Computed values

BLYP run on rhombohedral Zr₄S₇Se (R3m) finished: average volume per atom = 25.6 Å3/atom
PBE run on simple cubic germanium finished: average volume per atom = 19.9 Å3/atom; vs experiment: Ge (Fd-3m): volume = 22.63 Å³/atom (298 K, diffraction)
PBEsol run on hexagonal Mg₂LaTe₃F (P-6m2), +0.8% biaxial strain in the (0001) plane finished: average volume per atom = 25.0 Å3/atom
PBE run on rhombohedral AlBN₂ (R3m) finished: average volume per atom = 8.3 Å3/atom
r2SCAN run on trigonal Ge₃S₂Te (P-3m1) finished: average volume per atom = 21.9 Å3/atom
PBE run on tetragonal intermetallic CoAgAl₂ (P4/mmm) (remark: not the ground state) finished: average volume per atom = 14.0 Å3/atom
PBE+D3(BJ) run on orthorhombic PbTiCSn (Pmm2), at 1 GPa finished: average volume per atom = 21.4 Å3/atom
PET-OMat-S (machine-learned potential) run on Na3SrYSe4 (P-43m) finished: average volume per atom = 32.9 Å3/atom
PBEsol run on tetragonal Hg₂SSe (P-4m2), -0.5% uniaxial strain along [001] finished: average volume per atom = 27.2 Å3/atom
PET-MAD-S 1.6 (machine-learned potential) run on rhombohedral Ti₄HfCN₄ (R3m), +2% uniaxial strain along [11-20] finished: average volume per atom = 10.2 Å3/atom
r2SCAN run on hexagonal intermetallic TaWNi₆ (P-6m2), -0.8% biaxial strain in the (0001) plane finished: average volume per atom = 11.7 Å3/atom
PET-OMAD-S (machine-learned potential) run on monoclinic Ge₃Si₂C (Cm) finished: average volume per atom = 18.9 Å3/atom
PET-OMAD-S (machine-learned potential) run on Cd2Zn6SeS5Te2 (Cmm2), -1% biaxial strain in the (001) plane finished: average volume per atom = 22.8 Å3/atom
MACE-MPA-0 (machine-learned potential) run on orthorhombic intermetallic IrCu₂Al₃ (Fmm2) finished: average volume per atom = 14.0 Å3/atom
PET-OMat-S (machine-learned potential) run on tetragonal hafnium titanium vanadium nitride (HfTiVN₃) (I4mm) finished: average volume per atom = 10.2 Å3/atom
MACE-MPA-0 (machine-learned potential) run on Ba2ZrTiO6 (Pmm2), -2.25% biaxial strain in the (001) plane finished: average volume per atom = 14.2 Å3/atom